Calculated properties

ordered W0.5Mo0.5SSe, nanosheet, +3.2% uniaxial strain along the shortest lattice vector | PET-MAD-S 1.6+D3(BJ) (machine-learned potential) (remark: without LO-TO splitting) | highest zone-center phonon frequency: 395 cm⁻¹
rutile hafnium(IV) oxide, ε_[100] = -2%, uniaxial | DFT-PBEsol (remark: without LO-TO splitting) | highest zone-center phonon frequency: 804 cm⁻¹ [observed: unstrained HfO2 (P21/c): highest zone-centre phonon = 773 cm⁻¹ (Raman scattering)]
Cs3La3Si2Cl4 (space group Cc, monoclinic) | DFT-PBE (remark: without LO-TO splitting) | highest zone-center phonon frequency: 296 cm⁻¹
ZrGeO4 (zirconium orthogermanate) (space group P4/nbm, tetragonal) | MACE-MPA-0 (machine-learned potential) (remark: without LO-TO splitting) | highest zone-center phonon frequency: 733 cm⁻¹ [observed: ZrGeO4 (I41/a): highest zone-centre phonon = 802 cm⁻¹ (powder, Raman spectroscopy)]
RbNaSe (space group F-43m, cubic) | MACE-MPA-0 (machine-learned potential) (remark: without LO-TO splitting) | highest zone-center phonon frequency: 114 cm⁻¹
WSiGe2 (space group P-4m2, tetragonal) | DFT-PBEsol (remark: without LO-TO splitting) | highest zone-center phonon frequency: 321 cm⁻¹
ZrSi3C4 (space group P3m1, trigonal) | GFN1-xTB (tight binding) (remark: without LO-TO splitting) | highest zone-center phonon frequency: 817 cm⁻¹
InGaAlAs3 (space group Pmm2, orthorhombic) | PET-OMat-S (machine-learned potential) (remark: without LO-TO splitting) | highest zone-center phonon frequency: 361 cm⁻¹
Sc2InN3 (space group Immm, orthorhombic), ε_[100] = -1.2%, uniaxial | DFT-PBE (remark: without LO-TO splitting) | highest zone-center phonon frequency: 542 cm⁻¹
ordered Cd0.5Zn0.5S0.5Se0.5 (space group P3m1, trigonal), -1.2% equibiaxial strain in (0001) | Stillinger-Weber (force field) (remark: without LO-TO splitting) | highest zone-center phonon frequency: 430 cm⁻¹
BaAl2ZrO6 (space group P4/mmm, tetragonal) | rigid-ion Morse (force field) (remark: without LO-TO splitting) | highest zone-center phonon frequency: 883 cm⁻¹
Au2AlSn (space group P-6m2, hexagonal), ε_[0001] = -1.5%, uniaxial | revPBE (remark: without LO-TO splitting) | highest zone-center phonon frequency: 184 cm⁻¹
InGaSSe (space group P-3m1), +3.6% biaxial strain in the (0001) plane | PET-MAD-S 1.6+D3(BJ) (machine-learned potential) (remark: without LO-TO splitting) | highest zone-center phonon frequency: 290 cm⁻¹
Fe4P (space group Pm-3m, cubic) | MACE-MPA-0 (machine-learned potential) (remark: without LO-TO splitting) | highest zone-center phonon frequency: 640 cm⁻¹
MnFePtCo5 (space group Pmmm, orthorhombic) | MACE-MPA-0 (machine-learned potential) (remark: without LO-TO splitting) | highest zone-center phonon frequency: 252 cm⁻¹
Ca3CS (space group Pm-3m, cubic) | PBEsol+D3(BJ) (remark: without LO-TO splitting) | highest zone-center phonon frequency: 419 cm⁻¹
InGaSb2 (space group P3m1), +1% uniaxial strain along [11-20] | PET-OMat-S (machine-learned potential) (remark: without LO-TO splitting) | highest zone-center phonon frequency: 189 cm⁻¹
Sb2Se2Te, nanosheet, in-plane strain: +3%, biaxial | MACE-MPA-0 (machine-learned potential) (remark: without LO-TO splitting) | highest zone-center phonon frequency: 190 cm⁻¹
Pb5In3 (space group P3m1, trigonal) | PET-OMat-S (machine-learned potential) (remark: without LO-TO splitting) | highest zone-center phonon frequency: 88 cm⁻¹
Ni3Al (space group Fm-3m) | PET-OMat-S (machine-learned potential) (remark: without LO-TO splitting) | highest zone-center phonon frequency: 322 cm⁻¹
TiN (titanium(III) nitride) | DFT (LDA) (remark: without LO-TO splitting) | highest zone-center phonon frequency: 553 cm⁻¹
FeSi-type ruthenium monosilicide (space group P213, cubic), +3% equibiaxial strain in (001) | DFT-PBEsol (remark: without LO-TO splitting) | highest zone-center phonon frequency: 440 cm⁻¹
NaIO2F2 (space group Cmcm, orthorhombic), +1.2% equibiaxial strain in (010) | DFT-PBEsol (remark: without LO-TO splitting) | highest zone-center phonon frequency: 830 cm⁻¹
ordered AlTe0.25Se0.25S0.5 (space group P3m1, trigonal) | r2SCAN+D3(BJ) (remark: without LO-TO splitting) | highest zone-center phonon frequency: 471 cm⁻¹